First-principles data

WC run on rock-salt GaN (Fm-3m), (001) surface, 8.5 Å film finished: ionization energy = 4.8 eV; vs expt.: GaN (P63mc): ionisation energy 7.5 eV (p-type; sum of electron affinity and band gap)
DFT-r2SCAN run on P, sheet finished: ionization energy = 6.4 eV
revTPSS run on ordered Sn0.5Ge0.5O2(100) surface (P-421m, no. 113), 9.2 Å slab finished: ionization energy = 7.9 eV
DFT-PBEsol run on Ga2Al2PN3(110) surface (Fmm2, no. 42), 11.9 Å slab finished: ionization energy = 4.5 eV
r2SCAN+D3(BJ) run on Sn3SSe5 (Cm, no. 8), nanosheet, number of layers: 1 (remark: doubtful) finished: ionization energy = 6.3 eV
HSE06@PBE run on Mg6S3Te2Se(10-10) surface (P31m, no. 157), 6.4 Å slab finished: ionization energy = 6.4 eV
PW91 run on In2GaP3(100) surface (Imm2, no. 44), 4.0 Å slab finished: ionization energy = 5.3 eV
DFT-PBEsol run on In3Ga2As4Sb(100) surface (Imm2, no. 44), 8.5 Å slab finished: ionization energy = 4.7 eV
DFT-PBE run on PbSe (Cmcm), sheet, 1 layer finished: ionization energy = 4.4 eV
rSCAN run on ZrSi3O8(100) surface (Cmmm, no. 65), 9.1 Å slab finished: ionization energy = 7.2 eV
HSE06+D3(BJ) run on Bi2O2Se (bismuth oxyselenide) (I4/mmm, no. 139), (101) surface, 3.7 Å slab finished: ionization energy = 5.6 eV; vs expt.: Bi2O2Se (I4/mmm): ionisation energy 5.1 eV (n-type, valence band level)
AM05 run on WSSe, neutral S vacancy in a sheet, 36-atom cell (remark: doubtful) finished: ionization energy = 5.6 eV
PBEsol+D3(BJ) run on wurtzite ZnS (P63mc), (10-10) surface, 6.7 Å film finished: ionization energy = 6.0 eV; vs expt.: ZnS (phase not stated): ionisation energy 7.5 eV (photothreshold)
HSEsol run on TiSiC2(11-20) surface (P3m1, no. 156), 9.7 Å slab finished: ionization energy = 4.7 eV
DFT-PBE run on BiBr3 (bismuth(III) bromide), nanosheet finished: ionization energy = 7.3 eV
PBE+D3(BJ) run on Ga2TeSe (R3m), sheet, 1 layer (remark: doubtful) finished: ionization energy = 5.1 eV
rVV10 run on chalcopyrite copper indium selenide(110) surface, 8.2 Å slab finished: ionization energy = 5.1 eV; vs expt.: CuInSe2 (I-42d): ionisation energy 5.65 eV (single crystal, (011) face, photoelectron spectroscopy)
HSE06@PBE run on BiInSe3 (R3m, no. 160), nanosheet, 3L (remark: doubtful) finished: ionization energy = 6.1 eV
rev-vdW-DF2 run on hexagonal molybdenum(IV) telluride, nanosheet, 4L finished: ionization energy = 5.0 eV; vs expt.: MoTe2 (P63/mmc): ionisation energy 4.9 eV ((0001) face, photoemission)
DFT-r2SCAN run on α-quartz germanium(IV) oxide(0001) surface (P3221, no. 154), 7.6 Å slab finished: ionization energy = 8.6 eV
PBEsol+D3 run on BiSbS3 (C2/m, no. 12), nanosheet, 2L finished: ionization energy = 5.7 eV
RPBE run on BSb (boron antimonide), germanium-for-boron substitution in a sheet, 1 out of 16 finished: ionization energy = 4.4 eV
DFT-PBE run on NaH (Fm-3m), (110) surface, 6.8 Å film finished: ionization energy = 4.2 eV
DFT-r2SCAN run on Zn3SeTe2(11-20) surface (P3m1, no. 156), 6.4 Å slab finished: ionization energy = 5.6 eV